Computed values

[hybrid DFT (HSE06)] In4GaP3Sb2 (R3m), at 4 GPa: volume per atom = 26.5 Å³/atom
[DFT (PBEsol)] cubic palladium monogermanide (PdGe) (P213, cubic), under 5 GPa: volume per atom = 14.9 Å³/atom; vs observed: PdGe (Pnma) at ambient pressure: volume = 15.75 Å³/atom (diffraction)
[HSE06+BSE] SiGe3O8 (P-4): electron–hole binding energy of the lowest direct excitonic state = 1.337 eV, E_opt (first bright exciton) = 4.840 eV, BSE refractive index at 589 nm = 1.685
[WC] monoclinic GaAl2InPAs3 (Pm, monoclinic) (remark: doubtful: it includes the strain energy of another functional's geometry): E_mix (ref. GaAl3PAs3 and GaIn3PAs3, both Pmm2) = 5.656 meV/atom